- Nb$_{5}$Si (Cmmm, No. 65): DFT-r2SCAN cell parameter a 4.370 Å, cell length b 13.58 Å, c lattice constant 3.480 Å, ρ 7.923 g/cc, mean distance to the closest neighbouring atom 2.781 Å, mean interatomic distance between niobium and its 14 nearest neighbouring atoms 3.017 Å
- VSe$_{2}$ (R3m, No. 160), under 4 GPa: r2SCAN+D3(BJ) cell parameter a 3.285 Å, c lattice constant 17.98 Å, ρ 6.192 g/cc, mean distance to the closest neighbouring atom 2.463 Å, shortest bond length from V to its first coordination sphere 2.461 Å, first-shell V bond distance (max.) 2.467 Å
- monoclinic HfO$_{2}$ (P2$_{1}$/c, No. 14), under 2 GPa: DFT-r2SCAN cell parameter a 5.071 Å, cell length b 5.157 Å, c lattice constant 5.238 Å, ρ 10.34 g/cc, mean distance to the closest neighbouring atom 2.063 Å, shortest bond length from Hf to its first coordination sphere 2.032 Å [measured: HfO2 (P21/c): a = 5.117, b = 5.175, c = 5.291 Å (on the paper's own axes); HfO2 (monoclinic, P21/c) at ambient pressure: density 10.3 g/cm³ (powder)]
- AlB4N5 (I-4m2), +2% uniaxial strain along [110]: DFT-r2SCAN cell parameter a 2.666 Å, c lattice constant 19.09 Å, ρ 3.433 g/cc, mean distance to the closest neighbouring atom 1.620 Å, shortest bond length from N to its first coordination sphere 1.597 Å, first-shell N bond distance (max.) 1.605 Å
- delafossite CuAlO$_{2}$ (R$\bar{3}$m, No. 166), uniaxially strained by -2% along [0001]: DFT-r2SCAN cell parameter a 2.857 Å, c lattice constant 16.63 Å, ρ 5.191 g/cc, mean distance to the closest neighbouring atom 1.850 Å, shortest bond length from Cu to its first coordination sphere 1.834 Å, first-shell Cu bond distance (max.) 1.834 Å [measured: unstrained CuAlO2 (delafossite, R-3m): a = 2.852, c = 16.83 Å (powder X-ray diffraction); unstrained CuAlO2 (rhombohedral, R-3m): density 5.104 g/cm³ (X-ray)]
- moganite (SiO$_{2}$) (C2/c, No. 15): DFT-r2SCAN cell parameter a 13.79 Å, cell length b 4.867 Å, c lattice constant 8.715 Å, ρ 2.628 g/cc, mean distance to the closest neighbouring atom 1.612 Å, β (conventional cell) 128.9 deg [measured: SiO2 (amorphous): density 2.27 g/cm³ (300 K)]
- ordered In$_{0.5}$Al$_{0.5}$Sb (P$\bar{4}$m2, No. 115): DFT-r2SCAN cell parameter a 4.501 Å, c lattice constant 6.361 Å, ρ 4.965 g/cc, mean distance to the closest neighbouring atom 2.726 Å, shortest bond length from Sb to its first coordination sphere 2.695 Å, first-shell Sb bond distance (max.) 2.819 Å
- YPd3Au2 (Cmmm): DFT-r2SCAN cell parameter a 5.361 Å, cell length b 9.277 Å, c lattice constant 4.508 Å, ρ 11.88 g/cc, mean distance to the closest neighbouring atom 2.766 Å, mean interatomic distance between yttrium and its 6 nearest neighbouring atoms 3.094 Å
- MgY4Zn2Al (R-3m): DFT-r2SCAN cell parameter a 5.143 Å, c lattice constant 25.29 Å, ρ 4.625 g/cc, mean distance to the closest neighbouring atom 3.094 Å
- wolframite-type InVO4 (P2/c), -1.5% biaxial strain in the (001) plane: DFT-r2SCAN cell parameter a 4.667 Å, cell length b 5.547 Å, c lattice constant 5.006 Å, ρ 5.894 g/cc, mean distance to the closest neighbouring atom 1.828 Å, shortest bond length from In to its first coordination sphere 2.069 Å [measured: unstrained InVO4 (phase not stated): density 4.61 g/cm³ (crystalline phase)]
- Hg3SeTe2 (C2): DFT-HSE06 cell parameter a 7.960 Å, cell length b 4.792 Å, c lattice constant 10.21 Å, ρ 7.987 g/cc, mean distance to the closest neighbouring atom 2.589 Å
- AlNiPt$_{2}$ (P4/mmm, No. 123): DFT-r2SCAN cell parameter a 2.750 Å, c lattice constant 3.580 Å, ρ 14.59 g/cc, mean distance to the closest neighbouring atom 2.643 Å, mean interatomic distance between nickel and its 12 nearest neighbouring atoms 2.679 Å, mean interatomic distance between aluminum and its 12 nearest neighbouring atoms 2.679 Å